{"formula": "C3Ta2Zr", "sg": "C2/c", "xc": "DFT (PBE)", "density of states within about 0.4 eV of the Fermi energy [states/eV per atom]": 0.291, "total energy with respect to the Immm-ordered phase [meV per atom]": -0.349}
{"formula": "GePb3Sn2", "sg": "Imm2", "xc": "DFT (PBE)", "density of states within about 0.2 eV of the Fermi energy [states/eV per atom]": 0.200}
{"formula": "α-anhydrous magnesium sulfate", "xc": "SCAN", "electron band mass [m_0]": 0.49}
{"formula": "Al12MoTi2W", "sg": "I4/mmm", "case": "at 6 GPa", "xc": "DFT (PBEsol)", "(V − V_0)/V_0 [%]": -4.123}
{"formula": "TaTe4Ti", "sg": "P-3m1", "xc": "PBE+D3(BJ)", "mean atomic volume [Å^3/atom]": 25.1}
{"formula": "Bi4CaMgMn2", "sg": "Pmm2", "case": "at 6 GPa", "xc": "DFT-LDA", "total magnetic moment per atom [μB per atom]": 0.00}
{"formula": "Hf2SSe3", "case": "2D form", "xc": "HSEsol", "VBM depth below vacuum [eV]": 6.28}
{"formula": "ReSTe", "sg": "P63mc", "xc": "rev-vdW-DF2", "remark": "doubtful: it includes the strain energy of another functional's geometry", "formation energy per atom [eV/atom]": -0.03}
{"formula": "Al3C4Ti2", "sg": "P63/mmc", "case": "-0.5% biaxial strain in the (11-20) plane", "xc": "DFT (PBE)", "lattice parameter a [Å]": 3.245, "lattice constant c [Å]": 21.23, "density [g/cm³]": 3.840, "average nearest-neighbor distance ⟨d_NN⟩ [Å]": 2.041, "shortest Al nearest-neighbour distance [Å]": 1.877, "first-shell Al bond distance (max.) [Å]": 2.035}
{"formula": "Ga2SeTe", "sg": "P3m1", "case": "P3m1 order with 40% unlike pairs", "xc": "PET-OMAD-S+D3(BJ) (machine-learned potential)", "mean atomic volume [Å^3/atom]": 25.3}
{"formula": "Hf2N5Ti3", "sg": "C2/m", "xc": "r2SCAN meta-GGA", "lattice parameter a [Å]": 10.24, "cell parameter along the b axis [Å]": 3.093, "lattice constant c [Å]": 7.549, "density [g/cm³]": 9.078, "average nearest-neighbor distance ⟨d_NN⟩ [Å]": 2.122, "∠(a, c) of the conventional cell [deg]": 119.2}
{"formula": "MoN2Zr", "sg": "R-3m", "xc": "DFT (PBE)", "formation energy per atom [eV/atom]": -0.94}
{"formula": "AsIn2P", "sg": "R3m", "xc": "DFT (PBEsol)", "mean atomic volume [Å^3/atom]": 26.8}
{"formula": "β-potassium bismuth disulfide", "xc": "DFT (PBE)", "lattice parameter a [Å]": 4.157, "lattice constant c [Å]": 22.35, "density [g/cm³]": 4.650, "average nearest-neighbor distance ⟨d_NN⟩ [Å]": 2.959, "expt.": "a = 4.13, c = 22.095 Å (293 K, synchrotron powder diffraction)"}
{"formula": "Al3AsN2", "sg": "Imm2", "xc": "DFT (PBEsol)", "density [g/cm³]": 3.785, "average nearest-neighbor distance ⟨d_NN⟩ [Å]": 1.995, "lattice parameter a [Å]": 3.265, "cell parameter along the b axis [Å]": 10.30, "lattice constant c [Å]": 4.797, "avg. 1NN shell distance (Al site) [Å]": 1.926}
{"formula": "AgSbS2", "sg": "R-3", "xc": "PET-MAD-S 1.6 (machine-learned potential)", "mean atomic volume [Å^3/atom]": 23.5, "expt.": "AgSbS2 (C2/c): volume = 23.17 Å³/atom (diffraction)"}
{"formula": "Pb2S3Sn", "sg": "P-3m1", "xc": "DFT (PBEsol)", "density [g/cm³]": 6.960, "average nearest-neighbor distance ⟨d_NN⟩ [Å]": 2.913, "lattice parameter a [Å]": 4.136, "lattice constant c [Å]": 10.13, "⟨d⟩ from the S site to its 6 NNs [Å]": 2.925}
{"formula": "Cd4Fe2Se3Te3", "sg": "Pm", "xc": "SevenNet-l3i5 (machine-learned potential)", "formation energy per atom [eV/atom]": -0.30}
{"formula": "Al6C3O2", "sg": "R-3m", "case": "on the lattice of Al6C3N2", "xc": "DFT (PBE)", "average nearest-neighbor distance ⟨d_NN⟩ [Å]": 1.957, "⟨d⟩ from the O site to its 4 NNs [Å]": 1.975}
{"formula": "cubic sodium metatantalate", "case": "+3% biaxial strain in the (001) plane, other dimensions held", "xc": "r2SCAN meta-GGA", "remark": "doubtful", "orientationally averaged effective hole mass (harmonic average) [m_0]": 1.678}
{"formula": "D022 tantalum trialuminide", "sg": "I4/mmm", "case": "+1% uniaxial strain along [001]", "xc": "DFT-LDA", "mean atomic volume [Å^3/atom]": 15.4, "expt.": "unstrained TaAl3 (I4/mmm): volume = 15.75 Å³/atom (293 K, diffraction)"}
{"formula": "Co7Rh", "sg": "Amm2", "xc": "DFT (PBEsol)", "total magnetic moment per atom [μB per atom]": 1.45}
{"formula": "GeHf3O8", "sg": "C2", "xc": "DFT (PBEsol)", "lattice parameter a [Å]": 8.702, "cell parameter along the b axis [Å]": 8.702, "lattice constant c [Å]": 8.707, "density [g/cm³]": 3.708, "average nearest-neighbor distance ⟨d_NN⟩ [Å]": 1.851, "∠(a, c) of the conventional cell [deg]": 90.00}
{"formula": "AlN3Sc2", "sg": "I4/mmm", "case": "+2.4% biaxial strain in the (110) plane", "xc": "rev-vdW-DF2", "calculated energy band gap [eV]": 0.36}